DFT results

| formula | space group | system | method | remark | volume per atom [Å³ per atom] | experiment |
|---|---|---|---|---|---|---|
| Mo2S4V | C2/m | - | PBEsol | - | 15.3 | volume 16.03 Å³/atom (diffraction) |
| WO3 | P4/nmm | - | HSE06 | - | 13.9 | volume 13.83 Å³/atom (diffraction) |
| Ag2AlGaSSe3 | P1 | - | PET-MAD-S 1.6 (machine-learned potential) | - | 23.7 | - |
| C32H34N2O2S2 | P-1 | - | rVV10 | doubtful: the cell isn't fully relaxed | 8.9 | volume 9.44 Å³/atom (173 K, diffraction) |
| boron nitride | F-43m | +2% (111) biaxial strain | GFN1-xTB (tight binding) | - | 6.1 | unstrained BN (F-43m): volume 5.91 Å³/atom (diffraction) |
| AsP3Pd2Sr | Imm2 | - | HSE06 | - | 20.2 | - |
| IrBiSe | P213 | - | HSE06 | - | 20.9 | - |
| O4WY | Cmmm | -1.5% (010) biaxial strain | PBEsol | - | 12.6 | - |